Be2CaN2 (P4/mbm) by r2SCAN meta-GGA -> cell volume per atom 11 Å^3/atom; vs lab value: Be2CaN2 (I4/mcm): volume 10.64 Å³/atom (diffraction)
FePd2Te2 (Ibam), double counting: fixed, kelvin: 600 by PBEsol+DMFT at 600 K with a fixed double counting -> magnetic-ion PDOS normalized to the total DOS at the poorer DMFT gap edge (0 when the gap is absent or determined by a wide band) 0.0 %